Computed values

Crystal; Symmetry; Case; Theory; Remark; Result; experiment
HfSiC2; P63mc; -; DFT-PBE; -; computed direct band gap 1.086 eV; -
HfVN2; P-6; -; PET-OMat-S (machine-learned potential); -; "C44 125.5 GPa; VRH Poisson's ratio 0.283; polycrystalline P-wave velocity 6.522 km/s; S-wave velocity of the polycrystalline material 3.588 km/s; Debye temperature from elastic constants 535.5 K"; -
Ti2CrN3; C2/m; -; DFT-r2SCAN; -; magnetization M 0.24 μ_B/atom; -
ordered Hf0.25Zr0.25Ti0.5N; C2/m; -; SevenNet-l3i5 (machine-learned potential); -; lowest optical phonon frequency at Γ (imaginary shown as negative) 120.5 cm⁻¹; -
Ga3AlIn2N6; P31m; +3% [1-100] uniaxial strain, lateral dimensions fixed; HSE06@PBE; -; computed direct band gap 2.175 eV; -
Mg3SeTe2; P3m1; (0001) plane strained biaxially by +1%, remaining dimensions unchanged; DFT-PBEsol; -; "lowest optical phonon frequency at Γ (imaginary shown as negative) 34.24 cm⁻¹; average high-frequency dielectric constant 5.388; orientationally averaged refractive index in the long-wavelength limit 2.321"; -
YIn2AlO6; R3; +1.6% [0001] uniaxial strain, lateral dimensions fixed; DFT-PBEsol; -; "reciprocal of the direction-averaged inverse hole effective mass 2.248 m_0; strain-induced change in total energy 1.946 meV per atom; axial stress under uniaxial loading (tensile positive) 3.777 GPa"; -
Sn3SSe5; R3; -; LAK; doubtful: it includes the strain energy of another functional's geometry; E_form -0.34 eV atom⁻¹; -
ordered Ge0.5Si0.5O2; Cmmm; (001) biaxial strain, ε = -0.75%; mBJ; -; computed electronic band gap 4.37 eV; -
ordered W0.75Mo0.25S2; P-6m2; +1.2% [0001] uniaxial strain; PBE+D3(BJ); -; "cell length a 3.152 Å; unit-cell parameter c 24.52 Å; mass density 7.115 g/cc; mean nearest-neighbour (NN) spacing 2.406 Å; min. W–1NN distance 2.408 Å; distance from W to its farthest first-shell neighbor 2.408 Å"; -
ordered PdSe0.5Te0.5; P-6m2; (0001) biaxial strain, ε = -1%; PET-MAD-S 1.6 (machine-learned potential); without LO-TO splitting; highest-frequency Γ mode without LO–TO splitting 154 cm⁻¹; -
Cd5S2Se2Te; I-4m2; -; PBEsol+D3; -; "C13 60.06 GPa; C33 69.15 GPa; C44 19.32 GPa"; -
ordered GeS0.5Se0.5; -; two-dimensional crystal, at the lattice parameters of Sn2SSe; rSCAN; -; electron affinity χ 3.79 eV; -
2H-WSe2; P63/mmc; -1.5% biaxial strain in the (0001) plane; r²SCAN+rVV10; -; atomic volume 20.2 Å3/atom; unstrained WSe2 (P63/mmc): volume 20.15 Å³/atom (diffraction)
PtAg6CuAl8; Pmmm; -; DFT (LDA); -; atomic volume 15.2 Å3/atom; -
ordered Ge0.9Si0.1; I-4m2; [100], [001] shear strain component = +0.75%; r²SCANh; doubtful: the step to a band edge, which was taken from another method's bands, may not hold here; computed electronic band gap 0.89 eV; -